PBEsol gives WSi2C3 in Imm2, #44 (+1.5% strain along [001], no Poisson relaxation) a density of states within about 0.2 eV of the Fermi level of 0.483 states/eV per atom, an energy relative to the unstrained cell of 2.635 meV/atom and a uniaxial stress, positive in tension of 5.035 GPa.
PBEsol gives Pb4CdSe2Te3 in R3m, #160 a hole mass (harmonic mean over directions) of 0.179 m_e, a shear modulus (Hill average) of 21.61 GPa, a Young's modulus (Hill average) of 56.75 GPa, an elastic constant C11 of 78.92 GPa and an elastic constant C12 of 34.18 GPa.
PBEsol predicts that Ca3Ag2 in P-3m1, #164 has a volume of 28.7 Å³ per atom.
PET-OMAD-S+D3(BJ) (machine-learned potential) gives MgZn5Te6 in Pmm2, #25 a bulk modulus of 51 GPa.
r2SCAN gives ZrMn2As2 in I4/mmm, #139 a formation energy of -0.52 eV per atom.
GW (G0W0@HSE06) gives Rb4HCl2Br in P2/m, #10 (+0.5% axial strain in the [100] direction) a calculated band gap of 6.31 eV.
r2SCAN+D3(BJ) predicts that LiAuF4 in I4/mcm, #140 has a volume of 12.0 Å³ per atom. Measurements on LiAuF4 (C2/c) find a volume of 12.22 Å³/atom (diffraction).
PBEsol gives CdInPSe in R3m, #160 an electron effective mass of 0.04 electron masses.
r2SCAN gives alpha-AgGaO2 in R-3m, #166 (+1% axial strain in the [11-20] direction) a volume of 12.0 Å³ per atom. In the lab, unstrained AgGaO2 (Pna21) shows a volume of 13.59 Å³/atom (293 K, diffraction).
PET-OMat-S (machine-learned potential) predicts that ZnSi in P2_1/m, #11 has a volume of 18.4 Å³ per atom.
r2SCAN+rVV10+SOC gives Cs2SrF4 in I4/mmm, #139 (-1% equibiaxial strain in (001)) a volume of 23.0 Å³ per atom.
r2SCAN gives Mg2GeSe4 in Fd-3m, #227 (external pressure of 1.5 GPa) a lattice constant a of 10.80 Å, a density of 4.605 g/cm³ and a mean distance to the nearest neighbour of 2.472 Å.
PBEsol predicts that Mg6TiO8 in Fm-3m, #225 has a static dielectric constant of 12.8.
LDA predicts that LiIrTe2 in P-3m1, #164 has a volume of 20.3 Å³ per atom.
GW (G0W0@HSE06) gives In3Ga2P2Sb3 in C2, #5 (+0.8% equibiaxial strain in (010)) a calculated band gap of 0.92 eV.
DD-PBE0 predicts that In2AlGaTe6 in P1, #1 has a calculated band gap of 1.29 eV.